{"compound": "WC-type NbN", "method": "HSE06", "calculated band gap [eV]": 0.00, "measured": "NbN (δ, cubic, Fm-3m): band gap 0 eV (a metal, no gap)"}
{"compound": "Au2ZnGeS4", "space_group": "I-42m", "method": "HSE06", "calculated band gap [eV]": 0.75}
{"compound": "BaRu2GeP", "space_group": "I4mm", "method": "HSE06", "calculated band gap [eV]": 0.00}
{"compound": "CsRbH4N2", "space_group": "Pm", "method": "HSE06", "calculated band gap [eV]": 3.37}
{"compound": "K3CdH5", "space_group": "I4/mcm", "method": "HISS", "calculated band gap [eV]": 5.03}
{"compound": "Mg2PbSiAs4", "space_group": "I-4", "method": "HSE06", "calculated band gap [eV]": 1.27}
{"compound": "Al4Se3S3", "space_group": "Cm", "system": "-1% uniaxial strain along [001]", "method": "revPBE0", "calculated band gap [eV]": 3.08}
{"compound": "Li3BiSe4", "space_group": "Cmmm", "method": "LDA", "calculated band gap [eV]": 0.00}
{"compound": "Ruddlesden–Popper Sr4Ti3O10", "system": "+1.6% biaxial strain in the (110) plane, other dimensions held", "method": "r²SCAN", "calculated band gap [eV]": 2.19, "measured": "Sr4Ti3O10 (I4/mmm): band gap 3.39 eV (film, 49.3 nm, in the basal plane, ellipsometry and reflectivity)"}
{"compound": "Hg2MgSe2Te", "space_group": "Immm", "method": "HSE06", "calculated band gap [eV]": 0.00}
{"compound": "Nb2VRh", "space_group": "P4/mmm", "system": "+4.5% biaxial strain in the (001) plane, other dimensions held", "method": "HSE06", "calculated band gap [eV]": 0.00}
{"compound": "CdZn4SSe4", "space_group": "I-4m2", "method": "HSEsol", "calculated band gap [eV]": 2.07}
{"compound": "LuCuO2", "space_group": "P63/mmc", "system": "on the lattice of YCuO2", "method": "TPSSh", "calculated band gap [eV]": 3.25}
{"compound": "RbKAgAs", "space_group": "P21/m", "method": "LDA", "calculated band gap [eV]": 1.11}
{"compound": "Cs2TlVSe4", "space_group": "I-42m", "system": "at 1 GPa", "method": "mBJ", "calculated band gap [eV]": 1.77}
{"compound": "Ba2CuO2Se", "space_group": "P4/mmm", "method": "LDA", "calculated band gap [eV]": 0.00}